Simulation summary

[r²SCAN] Ni7Ge in Pmm2: net magnetization = 0.42 Bohr magnetons per atom
[SevenNet-0 (machine-learned potential)] half-Heusler HfNiSn in F-43m: average volume per atom = 19.0 Å³/atom; vs measured: volume 18.77 Å³/atom (diffraction)
[r²SCAN] Al5InP2As4 in P3m1, under uniaxial strain of -1% in the [1-100] direction: effective mass of electrons = 0.34 m₀
[r²SCAN] NbRuSi in P-62m: average volume per atom = 14.7 Å³/atom
[HSE06] Al2CS in P-4m2 (remark: doubtful: it includes the strain energy of another functional's geometry): ΔHf = -0.64 eV atom⁻¹
[PBEsol+D3(BJ)] Li5NCl2 in Immm: effective mass of electrons = 0.42 m₀
[r²SCAN] Ti2NbCu12 in I4/m: lattice parameter along the a axis = 5.729 angstrom, c-axis lattice parameter = 11.42 angstrom, mass density = 8.425 g cm⁻³, average nearest-neighbor distance = 2.524 angstrom, min. Cu–1NN distance = 2.504 angstrom, first-shell Cu bond distance (max.) = 2.697 angstrom
[r2SCAN+D3(BJ)+SOC] C7BrF4N in Pna21, at 3 gigapascals: average volume per atom = 12.0 Å³/atom; vs measured: C7BrF4N (Pna21) at ambient pressure: volume 14.34 Å³/atom (180 K, diffraction)
[HSE06] In2AlAs2Sb in P-3m1, -1.5% biaxial strain parallel to (0001), zero out-of-plane strain: calculated energy gap = 0.00 eV
[GGA-PBEsol] In5CN4 in I4/m, +1.5% biaxial strain parallel to (110): average DOS within approximately ±0.2 eV of the Fermi level = 0.459 states/eV per atom, E_strained − E_unstrained = 4.895 meV/atom, avg. in-plane stress (+ = tension) = 4.238 GPa
[OFR2] AlB3As4 in R3m (remark: doubtful: it includes the strain energy of another functional's geometry): ΔHf = -0.04 eV atom⁻¹
[GGA-PBEsol] BeHg2Te2Se in Cm: mass density = 7.291 g cm⁻³, average nearest-neighbor distance = 2.537 angstrom, lattice parameter along the a axis = 22.61 angstrom, unit-cell parameter b = 4.290 angstrom, c-axis lattice parameter = 7.386 angstrom, angle between the a and c axes of the conventional cell = 108.9 deg
[rVV10] Sc2SeTe2 in R-3m (remark: without LO-TO splitting): highest phonon wavenumber at q = 0 (without LO–TO splitting) = 252 1/cm
[SevenNet-0 (machine-learned potential)] NiGe4 in P3121: bulk modulus K = 76 GPa
[GGA-PBEsol] Mn2FeSi in F-43m (remark: doubtful): average volume per atom = 10.7 Å³/atom
[GGA-PBEsol] Cu2SiSe3 in Cc, +3% biaxial strain parallel to (100): onset energy of strong light absorption (abs. coeff. 10/μm) = 0.984 eV, R at 589 nm = 33.50 %, n at 589 nm = 3.301, imaginary part of the refractive index at 589 nm = 1.165, n at 193 nm = 2.092, imaginary part of the refractive index at 193 nm = 2.018
[r²SCAN] FeNi5Al2 in I4/mmm: average DOS within approximately ±0.2 eV of the Fermi level = 0.494 states/eV per atom, spin polarization ratio near the Fermi energy = -51.96 %, maximum local spin moment = 2.818 μB
[rev-vdW-DF2] tin disulfide in R-3m, +1% biaxial strain parallel to (10-10): E_strained − E_unstrained = 0.950 meV/atom, avg. in-plane stress (+ = tension) = 0.746 GPa
[rVV10] C14H12Br4 in P-1, at 1.5 GPa: hole effective mass (harmonic mean over directions) = 1.151 m₀
[LDA] Ga5NAs2Sb2 in R3m: average DOS within approximately ±0.2 eV of the Fermi level = 0.138 states/eV per atom
[MACE-MPA-0 (machine-learned potential)] LaY3Ag4O4 in I4mm, +2% biaxial strain parallel to (100), zero out-of-plane strain: E_strained − E_unstrained = 7.297 meV/atom, avg. in-plane stress (+ = tension) = 2.873 GPa
[SevenNet-0 (machine-learned potential)] Ru2Co5 in R-3m: lowest optical phonon frequency at Γ (imaginary shown as negative) = 42.52 1/cm
[r²SCAN] SrPtCd6 in P4/mmm, at the lattice parameters of SrPtIn6: average DOS within approximately ±0.2 eV of the Fermi level = 0.509 states/eV per atom
[revTPSS] Mg2Y3 in P4/mmm, at 6 GPa (remark: doubtful): n at 589 nm = 2.864, n at 193 nm = 1.220